Simulation summary

[rev-vdW-DF2] bare silicon (001) surface with a 2×1 reconstruction, band of the Ge-Si stretch of SiH bonded to two Cl and Ge (mixed with the skeletal bend at SiH bonded to two Cl and Ge; one mode per cell) at the reacting site after the step SiH2Cl2(g) → SiHCl2* + H* (at the two atoms of one dimer (bare Ge and bare Ge)), supercell cross-section 2.4 nm² (remark: the product may have lower forms): vibrational frequency in the harmonic approximation = 338 cm⁻¹
[LAK + Boltzmann transport with a constant mean free path] Td-niobium iridium tetratelluride, crystal structure from r²SCAN, cell edges a, b, c in order of increasing length (remark: not checked against measurements; without dispersion, so weakly bound layers or chains may lie too far apart; its Fermi surface is small, so slight doping could change this greatly): orbital MR (B ⊥ I, Bλ = 100 T nm, three-axis average) = 5.0 %, orbital MR (B ⊥ I, Bλ = 1000 T nm, three-axis average) = 140 %, orbital Δρ/ρ (B ∥ I, three-axis average, Bℓ = 100 T nm) = 1.7 %, orbital Δρ/ρ (B ∥ I, three-axis average, Bℓ = 1000 T nm) = 11 %
[DFT (PBEsol)] NbAu2 [P6/mmm, hexagonal] (remark: the lattice has imaginary phonons at 295 K in one or more functionals): cell length a = 4.6213 Å, unit-cell parameter c = 2.7289 Å [measured: a = 4.61, c = 2.72 Å (diffraction)]
[rev-vdW-DF2] one Hf atom filling a single Si vacancy in the top atomic layer of the Si-terminated (011) facet of IrSi, unit cell with b < a < c (remark: this method missed its lab check on pure metals): substitutional energy of Hf at the Si site (μ_Hf and μ_Si from the pure solids) = -0.04 eV
[HSE06 hybrid DFT] m-hafnium dioxide, Ni substituting for Hf, charge +2, spin 1, about C1 symmetry, nucleus: O with 3 Hf at 2.14 to 2.20 Å, 2.58 Å from the atom with the most spin (remark: a lower, rearranged state exists): oxygen-17 hyperfine interaction tensor eigenvalue closest to zero = 34.8 MHz, ¹⁷O A-tensor eigenvalue of intermediate magnitude = 35.4 MHz, oxygen-17 hyperfine interaction tensor eigenvalue farthest from zero = -146 MHz, core spin-polarisation contribution to A_iso(¹⁷O) = 51.5 MHz
[r²SCAN+rVV10] Cu on Se's site in free-standing monolayer 2H-WSe2 (remark: such values missed their lab check): (1+/0) thermodynamic transition level above the valence band edge = 0.42 eV, (1+/0) thermodynamic transition level below the conduction band edge = 1.28 eV, absolute (+1/0) transition level (vacuum level = 0) = -4.93 eV, (0/1−) thermodynamic transition level above the valence band edge = 1.40 eV, (0/1−) thermodynamic transition level below the conduction band edge = 0.31 eV, absolute (0/-1) transition level (vacuum level = 0) = -3.95 eV
[r2SCAN meta-GGA] alpha-quartz silicon dioxide [P3221, trigonal], P–Mg defect pair (P(Si)–Mg(Si)), charge -1, C1 symmetry, local vibrational mode: the 2nd highest of 2, mainly a stretch of O-P, in a phonon gap (remark: its lab check passed, but had no case like this): harmonic isotopic shift on replacing ¹⁶O with ¹⁸O at a site 1.56 Å from the defect's P = -28.3 cm⁻¹
[r²SCAN+rVV10 on r²SCAN geometries] single interstitial Mo atom in a-In2O3, Fermi energy at midgap (remark: not checked against measurements; a learned potential made the glass; the cell was lower at charge +5, which isn't counted): thermodynamically stable charge state = 6 e
[r²SCAN+rVV10 + spin-orbit coupling] Ti adatom on freestanding monolayer 1T-HfS2 (remark: such values missed their lab check): (2+/1+) thermodynamic transition level above the valence band edge = 0.42 eV, (2+/1+) thermodynamic transition level below the conduction band edge = 1.15 eV, absolute (+2/+1) transition level (vacuum level = 0) = -6.22 eV, (1+/0) thermodynamic transition level above the valence band edge = 1.22 eV, (1+/0) thermodynamic transition level below the conduction band edge = 0.34 eV, absolute (+1/0) transition level (vacuum level = 0) = -5.42 eV
[HSE06 hybrid DFT] 4H-SiC [P63mc], Ge on Si's site next to a vacancy of C, 4H polytype, charge +1, spin 1/2, on the hexagonal site of Si and the quasi-cubic site of C, about Cs symmetry: combined contribution of all carbon atoms to the net spin magnetisation = 0.29 electrons, combined contribution of all germanium atoms to the net spin magnetisation = 0.14 electrons, combined contribution of all silicon atoms to the net spin magnetisation = 0.56 electrons
[r2SCAN meta-GGA] wurtzite gallium(III) nitride [P63mc, hexagonal], Li–Ca defect pair (Li(Ga)–Ca(Ga)), charge -2, Cs symmetry, local vibrational mode: the highest of 5 found about its light atoms, mainly a stretch of N-Li, in a phonon gap (remark: the defect has a further local mode, which wasn't calculated; further local modes may be missing): mode kinetic energy fraction on N at 2.02 Å from the defect's Li = 0.42, proportion of the vibrational mode's kinetic energy carried by an N neighbour 1.99 Å away from the Li of the defect (greater share of 2 such neighbours) = 0.11, fraction of the mode's kinetic energy localized on the defect's Li atom = 0.11, KE(N)/KE(mode) for N at 1.99 Å from defect Li (lower ratio of 2 such atoms) = 0.09, mode kinetic energy fraction on N at 2.04 Å from the defect's Li = 0.05
[HSE06+D3(BJ)] S monovacancy near the interface of h-BN-capped monolayer MoS2, interface 2, 1.5 Å into the single-layer MoS2, bonded to 3 Mo (remark: one site in one model; shallow levels aren't counted; includes a wider rearrangement of the stack; a broken-symmetry spin state): thermodynamically stable charge state for a Fermi energy at the VBM of single-layer MoS2 = 1 e, charge state with the lowest formation energy for EF at the CBM of ML MoS2 = -1 e
[HSE06 on r²SCAN geometries] non-crystalline InGaZnO4, O atom (bonded to 2 In and 2 Zn; 3.12 Å from the defect) at an O vacancy holding one H (charge -1; as H on metal; the missing O was bonded to 2 Ga and 1 Zn; nearest metals Ga at 1.9 Å, Zn at 2.5 Å, Ga at 2.9 Å, Ga at 3.1 Å and In at 3.6 Å) (remark: such values missed their lab check; a learned potential made the glass; metals trap two of the electrons, and in HSE06 such forms are almost never as stable as charge +1; includes a lasting rearrangement of the glass; the sign means little, as η is near 1): C_Q(¹⁷O) = 2.36 MHz
[ωB97M-V//ωB97X-D3(BJ)] gaseous Ir(MeCp)(C4H6), name: (butadiene)(methylcyclopentadienyl)iridium: energy change on structural relaxation of the cation after vertical ionization = -0.49 eV
[LAK on r²SCAN geometries] amorphous ternary oxide containing indium and zinc in a mole ratio of 1 to 3, O atom (bonded to 1 In and 3 Zn; 3.12 Å from the defect) at an O vacancy holding one H (charge +1; as H on metal; the missing O was bonded to 1 In and 3 Zn; nearest metals Zn at 1.9 Å, Zn at 1.9 Å, Zn at 2.5 Å, In at 2.7 Å and In at 3.3 Å) (remark: such values missed their lab check; a learned potential made the glass; the structure isn't a minimum in HSE06): C_Q(¹⁷O) = 1.74 MHz
[optB88-vdW//rev-vdW-DF2] reaction 17 NiSi(s) + Ni(tmeda)Cl2(g) → 9 Ni2Si(s) + 1/2 Si3N4(s) + 6 SiC(s) + 1/2 SiCl4(g) + 8 H2(g), tmeda: tetramethylethylenediamine (remark: this method missed its lab check, putting depositions too far uphill): electronic energy change of the reaction, ΔE = -4.58 eV, ΔG at 200 °C with each gas at 1 bar = -10.54 eV, ΔG at 300 °C with each gas at 1 bar = -11.42 eV, ΔG at 400 °C with each gas at 1 bar = -12.29 eV
[r2SCAN meta-GGA] Σ3 (112)[1-10] symmetric tilt grain boundary in rock-salt TiC: largest interstitial void radius, measured to the nearest nucleus = 1.98 Å
[scalar-relativistic r²SCAN] Sr–Ta pair (neutral atoms, isolated), spin treatment: unrestricted, state: lowest found: ⟨S²⟩(R = 0.8 Å) = 0.75, ⟨S²⟩(R = 0.9 Å) = 3.76, ⟨S²⟩(R = 1 Å) = 3.76, ⟨S²⟩(R = 1.1 Å) = 0.76, ⟨S²⟩(R = 1.2 Å) = 3.76, ⟨S²⟩(R = 1.3 Å) = 3.76
[r2SCAN meta-GGA] non-crystalline In–Ga–Zn oxide with [In]:[Ga]:[Zn] = 1:1:2, O atom (bonded to 4 Zn; 3.31 Å from the defect) at an O vacancy (charge 0; the missing O was bonded to 1 Ga and 2 Zn; nearest metals Ga at 1.5 Å, Zn at 1.6 Å, Zn at 1.7 Å, Zn at 3.2 Å and Ga at 3.3 Å) (remark: such values missed their lab check; a learned potential made the glass): C_Q(¹⁷O) = -1.55 MHz, asymmetry parameter η of the electric field gradient tensor = 0.22
[r²SCAN+rVV10] unsupported (001) nanosheet comprising 6 cationic layers of m-ZrO2 (P21/c), 2 HCl adsorbed on each surface per 27 Å² cell (remark: not checked against measurements): bulk-referenced out-of-plane strain between cation planes 1 and 2 (labeled from the surface, two-face average) = 1.4 %, bulk-referenced out-of-plane strain between cation planes 2 and 3 (labeled from the surface, two-face average) = 1.1 %, bulk-referenced out-of-plane strain between cation planes 3 and 4 (labeled from the surface, two-face average) = 1.0 %
[LAK on r²SCAN geometries] non-crystalline In–Ga–Zn oxide with [In]:[Ga]:[Zn] = 2:1:1, O atom (bonded to 3 In; to 4 In without the defect; 2.91 Å from the defect) at an O vacancy (charge +2; the missing O was bonded to 2 In and 1 Ga; nearest metals In at 2.3 Å, Ga at 2.4 Å, In at 2.4 Å, In at 2.7 Å and Ga at 3.5 Å) (remark: such values missed their lab check; a learned potential made the glass; includes a lasting rearrangement of the glass): C_Q(¹⁷O) = 3.89 MHz
[r²SCAN+rVV10//rev-vdW-DF2] PF* → F* + P* on Al/Ir-terminated IrAl(110) (remark: the same calculation in rev-vdW-DF2 missed its lab check; an adsorbate has partly split; the saddle has no imaginary mode on a rigid slab; the saddle is mainly another motion than the bond's breaking): intrinsic activation energy of the surface step, from the adsorbed reactant = 0.09 eV
[DFT-LDA] 2L WS2 (R-type, midpoint of the AbA BcB → AbA CaC path), sites labeled bottom to top, uppercase for anions, carriers induced equally by top and bottom gates, Fermi-Dirac occupations at 300 K, frozen geometry (remark: not checked against measurements): electronic free-energy difference ΔF from the AbA BcB configuration at 3×10¹³ electrons/cm² = 17.44 meV per unit cell
[r2SCAN meta-GGA] non-crystalline In–Ga–Zn oxide with [In]:[Ga]:[Zn] = 2:1:3, Zn atom (bonded to 4 O; 2.51 Å from the defect) at interstitial H (charge -1; as a hydroxyl; nearest metals Zn at 2.5 Å, Zn at 2.6 Å, In at 2.7 Å, In at 2.9 Å and Zn at 2.9 Å) (remark: such values missed their lab check; a learned potential made the glass; it may ionize in a larger cell; metals trap two of the electrons, and in HSE06 such forms are almost never as stable as charge +1): nuclear quadrupole coupling constant C_Q of ⁶⁷Zn = 38.2 MHz, asymmetry parameter η of the electric field gradient tensor = 0.69